DFT results

TlSmTe2 (space group R-3m); derived from HSE06, and from the study of doping limits (r²SCAN+rVV10, against HSE06's band edges); span between the two doping limits 1.63 eV
TiV2O4 (space group Fd-3m), (310) surface; r²SCAN+U+rVV10; surface energy 1.89 J/m²
NaAg₃TiSe₄ (space group P4̄3m); r²SCAN+rVV10; shear modulus 7 GPa; Young's modulus 21 GPa
PbTi2O6 (space group C2/m); DFT-HSE06; calculated least direct gap 2.58 eV; calculated band gap with spin-orbit coupling 2.29 eV
TiNbC₂ (101̄4) surface (space group R3̄m); DFT-r2SCAN (remark: on (10−14), O next to Nb, H to C and Nb); barrier to splitting adsorbed H2O in r2SCAN 0.61 eV; barrier to splitting gaseous H2O in r2SCAN 0.01 eV; transition-state energy for splitting H2O in r2SCAN 0.015 eV
wolframite-type MgWO4 (space group P2/c); r²SCAN+rVV10; formation energy -2.70 eV per atom; vs experiment: formation enthalpy -345.2 kcal/mol (298 K)
Cu₂ZnGeTeS₃ (201̄) surface (space group Cm); r²SCAN+rVV10 (remark: may be polar); surface energy 0.61 J/m²
β-tantalum oxynitride (space group P2₁/c), point defect Znᵢ; the study of a defect (r²SCAN, against HSE06's band edges, with one trapped carrier's self-interaction removed); defect's formation energy in mid-gap, under the growth that favours it 1.89 eV; interstitial's formation energy in mid-gap, from its element 1.89 eV
Sc₂ZrN₂ (space group Immm); r²SCAN+rVV10; calculated band gap 0.00 eV
alpha-nickel(II) sulfide (space group P6₃/mmc); DFT-r2SCAN; calculated band gap 0.67 eV; vs experiment: band gap 0.15 eV (hexagonal NiAs-type, low-temperature phase, single crystal, optical reflectivity)
edgarbaileyite (Hg₆Si₂O₇); DFT-r2SCAN; formation energy -1.41 eV per atom
1T-platinum disulfide (space group P3̄m1), scheme: MBD-FI, parts: layers; HSE06+MBD-FI (on r²SCAN+rVV10's structures); exfoliation energy in HSE06+MBD-FI 14.3 meV/Å²
ThAu₂Si₂ (103) surface (space group I4/mmm); RPBE; adsorption energy of O by RPBE -1.42 eV
Zr₅Pb₃Si (0001) surface (space group P6₃/mcm); DFT-r2SCAN; surface energy 1.53 J/m²
Sc3As2Se (space group P-3m1); r²SCAN+rVV10; magnetic moment 0.00 μB per atom
MgCd₁₁Zn₄Se₁₆ (space group I4̄2m); r²SCAN+rVV10; volume 26.6 Å³ per atom
MgPd₆Sb (201) surface (space group P4/mmm); the study of adsorption in BEEF-vdW (on RPBE's structures); spread of the adsorption energy of C over BEEF-vdW's ensemble 0.44 eV; spread of the adsorption energy of CH3 over BEEF-vdW's ensemble 0.18 eV; spread of the adsorption energy of C less that of CH3 over BEEF-vdW's ensemble 0.41 eV
Hf2Mn (space group Fd-3m); DFT-r2SCAN; magnetic moment 0.00 μB per atom
CaCu₆Ga₆ (space group Immm); DFT-r2SCAN; magnetic moment 0.00 μB per atom
Cu₂HgSiTeS₃ (111̄) surface (space group Cm); DFT-r2SCAN (remark: may be polar); surface energy 0.41 J/m²
inverse spinel zinc orthostannate (space group Imma), point defect Coᵢ; DFT-r2SCAN; volume that one added Co atom takes up 18.2 Å³; change of the cell's net moment with one Co atom added 2.06 μB
Rb₃V₅O₁₄ (space group P31m); DFT-HSE06; calculated band gap 3.49 eV
chalcopyrite magnesium silicon arsenide (space group I4̄2d); r²SCAN+rVV10; binding energy of a hydrogen-like donor 42.4 meV; orbital radius of a hydrogen-like donor 15.8 Å; static permittivity that screens a point charge 10.8
Mg₄ZnSe₅ (space group R3m); r²SCAN+rVV10; magnetic moment 0.00 μB per atom